compound	space group	functional	result	experimental value
NbNi15Si4	P4/mmm, No. 123	r2SCAN meta-GGA	mean Bader basin volume (Nb) 11.7 Å³; mean Bader basin volume (Ni) 10.6 Å³; mean Bader basin volume (Si) 11.0 Å³	-
La6CrGe2S14	P1	r²SCAN shifted to the HSE06 gap	theoretical onset above band gap 0.12 eV; onset of direct absorption at 10 per μm 4.05 eV; direct absorption at 589 nm 1.4 per μm; efficiency of an ideal solar cell 0.5 μm thick by direct absorption 18.5 %	-
ScMn6Sn2Ge4	P6/mmm, No. 191	r2SCAN meta-GGA	largest spin moment within a sphere 2.53 μB; best other order less best altermagnet -169 meV per magnetic atom	-
Na2Ni(SeO4)2·2H2O	P-1, No. 2	HSE06 hybrid DFT	sizes of the largest moments within atomic spheres (Ni) 1.73 μB	-
Zr2Co5B4	Fmmm, No. 69	r2SCAN meta-GGA	states at the Fermi level per eV per atom of its element (Zr 4d) 0.68; states at the Fermi level per eV per atom of its element (Co 3d) 0.49; states at the Fermi level per eV per atom of its element (B 2p) 0.11	-
C9H11N3O3S2	P-1, No. 2	r²SCAN+rVV10	volume 9.6 Å³/atom	-
G-praseodymium disilicate	-	r2SCAN meta-GGA	volume 14.1 Å³/atom	volume = 13.87 Å³/atom (diffraction)
Sc3PtN	Pm-3m, No. 221	r2SCAN meta-GGA	magnetisation 0.18 T; spin polarisation at Fermi level 10 %	-
CsRbSe	Pnma, No. 62	HSE06 hybrid DFT	theoretical band gap 2.95 eV	-
ZrSn2Br8	C2/m, No. 12	r²SCAN+rVV10	nearest neighbours (Zr–Br) 2.56 Å; nearest neighbours (Sn–Br) 2.69 Å	-
HfV4Mo5	P4/mmm, No. 123	r2SCAN meta-GGA	mean Bader basin volume (Hf) 14.5 Å³; mean Bader basin volume (V) 10.9 Å³; mean Bader basin volume (Mo) 18.5 Å³	-
NaCeSe4	P4/nbm, No. 125	r²SCAN+rVV10	field gradient Vzz (Na) 0.086 ×10²¹ V/m²; field gradient's asymmetry (Na) 0.00; quadrupole coupling size (Na) 0.217 MHz; highest NQR line (Na) 0.109 MHz; field gradient Vzz (Se) 53.4 ×10²¹ V/m²; field gradient's asymmetry (Se) 0.10	-
SrMgPt2Ge2	P-3m1, No. 164	r2SCAN meta-GGA	mean Bader charge (Sr) 1.45 e; mean Bader charge (Mg) 1.64 e; mean Bader charge (Pt) -1.49 e; mean Bader charge (Ge) -0.06 e	-
9R-cesium nickel fluoride	-	r²SCAN+U	electron mass (in the ab plane) 16 m_e	-
AcZnSbO5	C2/c, No. 15	r2SCAN meta-GGA	formation energy -2.35 eV/atom	-
Ta2Cr3Cu	P63/mmc	r2SCAN meta-GGA	mean Bader basin volume (Ta) 15.5 Å³; mean Bader basin volume (Cr) 12.4 Å³; mean Bader basin volume (Cu) 13.4 Å³	-
CrPtGa	Cm	r2SCAN meta-GGA	plasma frequency 4.56 eV; rms Fermi velocity 6.05 ×10⁵ m/s; resistivity times mean free path 15.1 ×10⁻¹⁶ Ω m²; lowest plasma frequency 3.61 eV; highest plasma frequency 5.46 eV; resistivity times mean free path along best axis 11.1 ×10⁻¹⁶ Ω m²	-
CaSn5Cl12	C2/m	r²SCAN+rVV10	theoretical band gap 2.42 eV	-
Ag2CuCoO4	P2/m, No. 10	r2SCAN meta-GGA	mean spins with what they induce (Cu) 1.87 μB	-
Ni12AlAs3	P4/mmm, No. 123	r2SCAN meta-GGA	electrons per atom (filled shells, As 4p) 3.7; band centre from the Fermi level (filled shells, As 4p) -5.98 eV	-
RbSr2Cr2F11	I4/mmm, No. 139	HSE06 hybrid DFT	sizes of the largest moments within atomic spheres (Cr) 2.39 μB	-
Sc5PtAl4	P4/mmm, No. 123	r2SCAN meta-GGA	mean Bader charge (Sc) 1.37 e; mean Bader charge (Pt) -2.05 e; mean Bader charge (Al) -1.20 e	-
Sc4Ir3Pt	R-3m, No. 166	r2SCAN meta-GGA	states at the Fermi level 0.53 per eV per atom	-
ScHfAu4	C2/m, No. 12	r2SCAN meta-GGA	bulk modulus 152 GPa	-